First-principles data

monoclinic InAl6P7 (Cm), neutral aluminum monovacancy (site 3 of 6), 42-atom host supercell
functional: PBEsol
maximum local spin moment: 0.227 μ_B

tetragonal SrRuO3 (I4/mcm)
functional: HSEsol
maximum local spin moment: 1.129 μ_B
experiment: SrRuO3 (Pnma): ordered moment 1.4 μB (for Ru, neutron powder diffraction)

monoclinic Zn15PS14 (Cm)
functional: r2SCAN
remark: doubtful
maximum local spin moment: 0.020 μ_B

rhombohedral ScLa2FeO6 (R-3)
functional: r2SCAN
remark: not the ground state
maximum local spin moment: 3.932 μ_B

tetragonal Sr2Co2O5 (P4/mmm)
functional: PBEsol
maximum local spin moment: 2.154 μ_B
experiment: SrCoO2.5 (Ima2): ordered moment 3.12 μB (for Co, give or take 0.13, the larger of two, on the octahedral site, at 10 K, by neutron diffraction, on a powder)

monoclinic MnPS3 (C2/m), 2D slab, number of layers: 1
functional: r2SCAN+rVV10
remark: not the ground state
maximum local spin moment: 4.425 μ_B

orthorhombic LiFeVO4 (Cmcm)
functional: r2SCAN
maximum local spin moment: 3.400 μ_B

Li2MnO2 (P-3m1), (0001) surface, 15.7 Å film
functional: PBE+U
maximum local spin moment: 4.511 μ_B